Nb-site Hf in NbTaLi2O6 (R3) (site fraction 1/4) was studied in PBEsol, where its unit cell dimension a equals 5.224 Å, its unit-cell parameter c equals 14.17 Å, its mean distance between the dopant and its 6 nearest neighbours equals 2.072 Å and its lattice volume change on a per-atom basis equals 0.791 %.
Within PBE, elemental ruthenium (Im-3m) is found to have a volume per atom of 14.2 Å³/atom. As measured, Ru (P63/mmc) has a volume of 13.57 Å³/atom (diffraction).
Within mBJ, Mg-site Cu in ZnMgO2 (R-3m) (-1.6% biaxial strain in the (0001) plane (cubic {111}), 1 in 7 substituted) is found to have a net μ_spin per cell of 1 μ_B and a largest atomic spin magnetic moment of 0.726 μ_B.
A sheet of monoclinic InSe (C2/m) (2 layers) was studied in PBE+D3, where its CBM depth below vacuum equals 3.96 eV. Experimentally, InSe (layered, R3m) has an electron affinity of 4.45 eV (few layers).
Within SevenNet-l3i5 (machine-learned potential), Nb2ZrSr3O9 (P-3m1) (remark: doubtful: the cell and its end members may not have kept one structure) is found to have an enthalpy of mixing ΔH_mix from the Pm-3m end members SrNbO3 and SrZrO3 of 17.26 meV/atom.
Within LDA, the (010) face of AlGa2PAs2 (Imm2) (5.9 Å thick film) is found to have an ionization potential (IP) of 5.52 eV.
Within PBEsol, the (010) surface of ZrTaN2 (C2/m) (4.6 Å film) is found to have a calculated energy band gap of 0.00 eV.
Within r2SCAN, the (0001) surface of D019 WCo3 (P63/mmc) (8.2 Å film) is found to have a net magnetic moment μ of 0.49 μ_B/atom.
Within vdW-DF-C09, Mg-site Au (site 1 of 2) in Ag2Mg3Li3 (Amm2) (doped with 16.7% gold) is found to have a DOS within ~0.4 eV of E_F of 0.361 states/eV per atom.
Within PET-OMat-S (machine-learned potential), calcium boride (Pm-3m) is found to have a formation enthalpy of -0.40 eV atom⁻¹. Measurements on CaB6 (Pm-3m) find a formation enthalpy of -28.6 kcal/mol (298 K).
The (110) face of CdAg2Li (Fm-3m) (4.6 Å thick film) was studied in PET-OMAD-S (machine-learned potential), where its specific surface energy equals 0.81 J/m2.
Within PBE, Cr-site Pb in Cr2LiNaO4 (P-1) (site fraction 1/8) is found to have a net μ_spin per cell of 2 μ_B and a largest atomic spin magnetic moment of 2.377 μ_B.
A nanosheet of MoSnS4 (C2/m) (1-layer) was studied in PBE+D3(BJ), where its formation enthalpy equals -0.35 eV atom⁻¹.
The (100) face of In5N2P2As (I-4m2) (3.9 Å thick film) was studied in PBEsol, where its specific surface energy equals 0.54 J/m2.
P-site Te (site 2 of 3) in AlIn5P6 (P-4m2) (site fraction 1/12) was studied in PBE, where its unit cell dimension a equals 4.206 Å, its unit-cell parameter c equals 17.93 Å, its mean distance between the dopant and its 4 nearest neighbours equals 2.892 Å and its lattice volume change on a per-atom basis equals 4.095 %.
Within PBEsol, the (100) surface of CsRbO2 (Imm2) (8.4 Å film) is found to have a specific surface energy of 0.37 J/m2.
Within MACE-MPA-0 (machine-learned potential), CuNi2Co (Pmm2) is found to have a formation enthalpy of 0.07 eV atom⁻¹.
Within rev-vdW-DF2, N-site O (4-fold site) in AlBN2 (Cm) (site fraction 1/16) is found to have a unit cell dimension a of 5.686 Å, a b of 2.715 Å, a unit-cell parameter c of 4.888 Å, a mean distance between the dopant and the closest atom of 1.572 Å and a lattice volume change on a per-atom basis of -0.103 %.
trigermanium tetranitride (I-43d) was studied in PBE0, where its calculated width of the largest electronic gap close to E_F equals 4.188 eV and its calculated gap between the highest occupied and lowest unoccupied levels equals 4.188 eV.
Within MACE-MPA-0 (machine-learned potential), ZrGe2Si3N8 (C2/m) is found to have a formation enthalpy of -0.49 eV atom⁻¹.
A neutral vacancy on the Si sublattice (site 6 of 7) in W4VGe3Si7 (Cm) (30-atom supercell, elemental reference states) was studied in r2SCAN (remark: doubtful: it includes the strain energy of another functional's geometry), where its E_form equals 2.61 eV.
Within HSE06@PBE, the (110) surface of Ta2O5 (Cmmm) (3.7 Å film) is found to have a CBM depth below vacuum of 3.18 eV. As measured, Ta2O5 (phase not stated) has an electron affinity of 3.3 eV.
The (001) face of cotunnite plumbous fluoride (15.7 Å thick film) was studied in r2SCAN, where its CBM depth below vacuum equals 1.94 eV.
Within r2SCAN+D3(BJ), Cl substituting for Se (site 4 of 5) in Pt3TeSe5 (P3m1) (20% Cl) is found to have a DOS within ~0.4 eV of E_F of 0.417 states/eV per atom.
The (11-20) face of Al4GaP5 (R3m) (3.9 Å thick film) was studied in HSE06, where its calculated smallest direct gap equals 3.058 eV.
Within HSE06@PBE, the (010) surface of Li2GaAlO4 (C2/m) (5.8 Å film) is found to have a calculated energy band gap of 4.78 eV.
Within r2SCAN, the (100) face of In2Sc2YN5 (C2/m) (14.0 Å thick film) is found to have a workfunction of 5.05 eV.
Within vdW-DF-C09, the (110) face of half-Heusler SnAuSc (F-43m) (4.5 Å thick film) is found to have an ionization potential (IP) of 3.99 eV.
Within Stillinger-Weber (force field), the (010) surface of Cd2ZnSSe2 (Cm) (8.4 Å film) is found to have a specific surface energy of 0.87 J/m2.
Within LDA, the (100) face of Fe3Mn2 (C2/m) (6.9 Å thick film) (remark: doubtful) is found to have an average distance from each atom to its closest neighbor of 2.276 Å, a vertical distance between the film's topmost and bottommost nuclei of 5.925 Å and a shortest interatomic distance d_min of 2.248 Å.
PdAgNaH4 (I-4m2) was studied in r2SCAN, where its harmonic average of the effective mass of holes over crystal directions equals 0.857 m_e.
Within PBE0@PBE, the (110) face of NaCl-type strontium monosulfide (8.6 Å thick film) is found to have a calculated smallest direct gap of 3.864 eV. Experiment gives bulk SrS (NaCl structure, Fm-3m) a smallest direct gap of 4.83 eV (2 K, at X).